First-principles data

At the DFT-PBEsol level, Nb1 O4 Ti1 (Pmn21, no. 31) (+1.2% biaxial strain in the (100) plane) shows a V/N of 11 Å³/atom.
According to DFT-PBE, Ni1 Pt1 (Pm-3m, no. 221) (at 1.5 GPa) has a V/N of 13 Å³/atom.
According to DFT-PBEsol, Cu4 La1 Pd1 (R3m, no. 160) (at 9 GPa) has a V/N of 15 Å³/atom.
At the DFT-r2SCAN level, hexagonal diamond Sn (P63/mmc) shows a V/N of 35 Å³/atom. When Sn (I41/amd) is measured, the volume is 27.05 Å³/atom (diffraction).
According to PET-MAD-S 1.6+D3(BJ) (machine-learned potential), spinel MgSc2Se4 (Fd-3m) has a V/N of 24 Å³/atom.
According to DFT-PBEsol, rock-salt CdSe has a V/N of 22 Å³/atom. Measurements on CdSe (P63mc) find a volume of 28.05 Å³/atom (diffraction).
According to DFT-PBE, As1 Ga1 In1 Sb1 (R3m, no. 160) has a V/N of 30 Å³/atom.
At the DFT-PBE level, Ag3 In1 O2 (Pmma, no. 51) shows a V/N of 20 Å³/atom.
At the DFT-PBEsol level, In1 N7 Sc5 Y1 (Cm, no. 8) (+2% biaxial strain in the (001) plane) shows a V/N of 12 Å³/atom.
At the DFT-PBEsol level, VSiO4 (I41md) shows a V/N of 9 Å³/atom.
According to DFT-PBEsol, Nb1 O4 Ta1 (Cmmm, no. 65) (at 20 GPa) has a V/N of 11 Å³/atom.
At the rev-vdW-DF2 level, S1 Te3 W2 (P-3m1, no. 164) shows a V/N of 23 Å³/atom.